First-principles data

In the lab, LaAl2Ge2 (P-3m1) shows a volume of 22.43 Å³/atom (diffraction). r2SCAN gives LaAl2Ge2 (P-3m1) a volume per atom of 23 Å^3/atom.
Experimentally, unstrained Ni3Sn2S2 (R-3m) has a volume of 16.19 Å³/atom (diffraction). PBEsol predicts that shandite-type Ni3Sn2S2 (uniaxially strained by +2.4% along [0001]) has a volume per atom of 16 Å^3/atom.
Experiment gives Tc (P63/mmc) a volume of 14.30 Å³/atom (diffraction). r2SCAN predicts that hcp Tc (P63/mmc) has a volume per atom of 14 Å^3/atom.
In experiments on Li2O (Fm-3m) at ambient pressure, the volume is 8.19 Å³/atom (diffraction). PBEsol predicts that antifluorite Li2O (under an applied pressure of 2 GPa) has a volume per atom of 8 Å^3/atom.
When RbO3Cl (R3m) is measured, the volume is 17.51 Å³/atom (diffraction). PBEsol gives RbO3Cl (R3m) a volume per atom of 17 Å^3/atom.
When unstrained Ag (P63/mmc) is measured, the volume is 17.81 Å³/atom (diffraction). PET-MAD-S 1.6 (machine-learned potential) gives hcp Ag (P63/mmc) (-0.5% biaxial strain in the (0001) plane) a volume per atom of 17 Å^3/atom.
PET-OMAD-S (machine-learned potential) predicts that Ga2AlP3 (gallium aluminum phosphide) (I-4m2) has a volume per atom of 20 Å^3/atom.
Measurements on ZrC (Fm-3m) find a volume of 12.98 Å³/atom (298 K, diffraction). LDA predicts that cubic ZrC has a volume per atom of 13 Å^3/atom.
Measurements on SiO2 (P3221) find a volume of 12.58 Å³/atom (298 K, diffraction). PET-OMAD-S (machine-learned potential) gives β-cristobalite SiO2 (I-42d) a volume per atom of 15 Å^3/atom.
CHGNet 0.3.0 (machine-learned potential) gives intermetallic BaAl4 (I4/mmm) a volume per atom of 24 Å^3/atom.
Experiment gives C (Fd-3m) at ambient pressure a volume of 5.67 Å³/atom (diffraction). PBE predicts that cubic diamond (C) (under an applied pressure of 4 GPa) has a volume per atom of 6 Å^3/atom.
PBEsol gives Ta3AlC (Pm-3m) a volume per atom of 15 Å^3/atom.